Calculated properties

At the r²SCAN level, trigonal SrCd2Bi2 (space group P-3m1) shows a net moment of 0.00 μB per atom.

At the HSE level, rhombohedral AgSbSe2 (space group R-3m) shows a computed band gap of 0.25 eV. In the lab, AgSbSe2 (Fm-3m) shows a band gap of 0.58 eV (298 K).

According to HSE, trigonal NiZrSe2 (space group P3m1) has a computed least direct gap of 0.93 eV.

At the r²SCAN level, RbAuBr4 (space group P21/c) shows a volume of 34.7 Å³ per atom. Experiment gives it a volume of 33.87 Å³/atom (diffraction).

According to HSE, tetragonal ScAl(PO4)2 (space group I-4m2) has a computed least direct gap of 6.95 eV.

According to r2SCAN, of the electrons alone, at long wavelengths, Lu2Sn2O7 (space group Fd-3m) has a refractive index of 2.016 and a birefringence of 0.000.

According to linear response in PBEsol, tetragonal BaAgIn2Bi (space group I4mm) has an electron-phonon coupling λ of 0.59.

According to isotropic Eliashberg theory in r2SCAN, rhombohedral ZrTaC2 (space group R-3m) has a superconducting temperature by isotropic Eliashberg theory of 4.2 K.

At the r²SCAN level, rhombohedral Li2MgIrSi (space group R3m) shows a density of 6.05 g/cm³, an energy above competing phases of 11 meV/atom, a cohesive energy of 3.82 eV/atom and a states at Fermi level of 0.15 per eV per atom.

At the HSE level, sphalerite-type CdSe shows a computed least direct gap of 1.49 eV. In the lab, it shows a band gap of 1.7 eV (zincblende, 300 K).

At the GGA-PBEsol level, rhombohedral Ba2PbHfO6 (space group R-3) (window: 600 1400) shows a strongest Raman line between 600 and 1400 cm⁻¹ of 728 cm⁻¹, a scattering efficiency of the strongest Raman line between 600 and 1400 cm⁻¹ of 1676.7 10⁻⁹ per cm and steradian, a scattering efficiency of all the Raman lines between 600 and 1400 cm⁻¹, longitudinal ones aside of 1676.7 10⁻⁹ per cm and steradian, a share of the strongest Raman line between 600 and 1400 cm⁻¹ in the spectrum's area of 71 % and a highest vibration at Γ, without the longitudinal shift of 728 cm⁻¹.

According to r2SCAN+U, orthorhombic K2MgFeF6 (space group Immm) (remark: the magnetic order is undecided) has a largest atomic moment of 3.49 μB, a magnetisation of 0.00 T and a lead of parallel spins over the best other order of 0.0 meV per magnetic atom.

According to r²SCAN, monoclinic Y5Os4Si14 (space group P21/c) has a volume of 17.6 Å³ per atom.

According to strained cells' stresses (r2SCAN), β-BeO (temperature: 300, bands: hse06, carriers: holes, doping: 19) has a longitudinal modulus, as AMSET was given it of 399 GPa.

At the r²SCAN level, monoclinic Li4SrGe2O7 (space group Cc) shows a largest coupling of a longitudinal thickness vibration of 5.1 %, a largest longitudinal piezoelectric strain coefficient of 8.9 pC/N, a largest longitudinal piezoelectric stress coefficient of 0.72 C/m², a largest transverse coefficient e31,f of a clamped film of 0.82 C/m², a largest longitudinal piezoelectric voltage coefficient of 101.9 mV m/N and a largest harvesting figure e31,f²/ε of 8.1 GPa.

At the r2SCAN+rVV10 level, orthorhombic Hg3Te2I2 (space group I212121) shows a volume of 35.4 Å³ per atom. Measurements on Hg3Te2I2 (C2/c) find a volume of 34.77 Å³/atom (diffraction).